DFT results

The (100) surface of Ca2SnTe3 (space group Immm) (8.9 Å film) was studied in DFT-HSE06, where its calculated smallest direct gap equals 1.289 eV.
Experimentally, CuBaSeF (P4/nmm) has a band gap of 3.0 eV (298 K, bulk, undoped). a tetragonal CuBaSeF(100) slab (space group P4/nmm, No. 129) (thickness t = 8.3 Å) was studied in DFT-PBEsol, where its calculated smallest direct gap equals 1.525 eV.
Within HISS, a (10-10)-oriented slab of Na3Sr3Sb2Bi (approximately 14 Å thick, indexed in the ordered unit cell, with Ba on the outermost Sr sites) is found to have a calculated smallest direct gap of 1.012 eV.
a hexagonal BaKSb(11-20) slab (space group P63/mmc, No. 194) (thickness t = 8.9 Å) was studied in DFT-HSE06, where its calculated smallest direct gap equals 0.602 eV.
rhombohedral ordered Mg0.25Cd0.5Zn0.25S (space group R3m, No. 160) was studied in DFT-HSE06, where its calculated smallest direct gap equals 2.557 eV.
In the lab, ZnSrO2 (Pnma) shows a band gap of 3.95 eV (nanostructure, optical absorption edge). Within DFT-PBEsol, a rhombohedral ZnSrO2(11-20) slab (space group R-3m, No. 166) (thickness t = 7.6 Å) is found to have a calculated smallest direct gap of 2.548 eV.
Within HISS, Li2O (space group Fm-3m) is found to have a calculated smallest direct gap of 8.248 eV.
An isolated sheet of rhombohedral SnZrHfS6 (space group R3, No. 146) (3L) was studied in HSE06+D3, where its calculated smallest direct gap equals 1.979 eV.
Within DFT-HSE06, a tetragonal SnMgCs2Te4(100) slab (space group I-42m, No. 121) (thickness t = 4.5 Å) is found to have a calculated smallest direct gap of 2.417 eV.
Within DFT-HSE06, a tetragonal YSrSe2F(100) slab (space group P4/nmm, No. 129) (thickness t = 4.1 Å) is found to have a calculated smallest direct gap of 2.899 eV.
an orthorhombic Cd2MgS3(100) slab (space group Cmc21, No. 36) (thickness t = 12.2 Å) was studied in HSEsol+SOC, where its calculated smallest direct gap equals 3.106 eV.
Within N12, orthorhombic CdInBr3 (space group Pnma, No. 62) is found to have a calculated smallest direct gap of 2.115 eV.
Within HSE06+D3(BJ), monoclinic ordered Hf0.5Zr0.5SSe (space group C2/m, No. 12) is found to have a calculated smallest direct gap of 1.486 eV and a hole mass (harmonic mean over directions) of 0.670 m_e.
Within r²SCAN+rVV10, a tetragonal MgC2(110) slab (space group P42/mnm, No. 136) (thickness t = 11.1 Å) is found to have a calculated smallest direct gap of 2.780 eV.
Within DFT-PBEsol, a monoclinic ordered Cd0.25Zn0.75S0.75Se0.25(010) slab (space group Cm, No. 8) (thickness t = 9.8 Å) is found to have a calculated smallest direct gap of 2.155 eV.
As measured, In0.6Al0.4P (alloy, P63mc) has a band gap of 2.23 eV (nanostructure, 300 K, photoluminescence). monoclinic ordered In0.6Al0.4P (space group Cm, No. 8) was studied in HSEsol, where its calculated smallest direct gap equals 2.187 eV and its hole mass (harmonic mean over directions) equals 0.284 m_e.
Within DFT-HSE06, orthorhombic Hg2CdSTe2 (space group Imm2, No. 44) is found to have a calculated smallest direct gap of 0.320 eV.
Within WC, a rhombohedral LiN3(11-20) slab (space group R-3m, No. 166) (thickness t = 8.1 Å) is found to have a calculated smallest direct gap of 3.475 eV.
Within DFT-HSE06, a trigonal PbMg2F6(10-11) slab (space group P-31m, No. 162) (thickness t = 10.3 Å) is found to have a calculated smallest direct gap of 6.385 eV.
The (100) surface of Hg2ZnSTe2 (space group I-4m2) (4.3 Å film) was studied in DFT-r2SCAN, where its calculated smallest direct gap equals 1.225 eV.
a monoclinic AlCdAgTe3(010) slab (space group Cm, No. 8) (thickness t = 6.6 Å) was studied in DFT-HSE06, where its calculated smallest direct gap equals 1.962 eV.
As measured, bulk LiTe0.5S1.5 (P21/c) has a band gap of 1.95 eV (powder, diffuse reflectance). Within DFT-PBEsol, a monoclinic ordered LiTe0.5S1.5(010) slab (space group P21/c, No. 14) (thickness t = 5.7 Å) is found to have a calculated smallest direct gap of 1.426 eV.
a hexagonal YKO2(11-20) slab (space group P63/mmc, No. 194) (thickness t = 5.1 Å) was studied in N12-SX, where its calculated smallest direct gap equals 2.538 eV.
Within TM, a tetragonal ordered Mg0.4Cd0.2Zn0.4Te(100) slab (space group I-4m2, No. 119) (thickness t = 4.4 Å) is found to have a calculated smallest direct gap of 2.336 eV.